How well do first-principles methods describe CuC6O4N8H4 (P-1)?

Volume: calculated: r²SCAN+rVV10 10.65 Å³/atom | expt.: 10.96 Å³/atom (123 K, diffraction)